First-principles data

[Hartree-Fock+SOC] InGaTe2 (space group I4/mcm), -0.5% uniaxial strain along [100]: atomic volume = 38.4 Å^3/atom
[DFT-r2SCAN] Pb2IrO3 (space group Immm): atomic volume = 15.9 Å^3/atom
[PET-MAD-S 1.6 (machine-learned potential)] WZ gallium(III) arsenide: atomic volume = 22.8 Å^3/atom [experiment: GaAs (F-43m): volume = 22.59 Å³/atom (diffraction)]
[DFT-r2SCAN] Nb2CrMn (space group Fm-3m): atomic volume = 14.4 Å^3/atom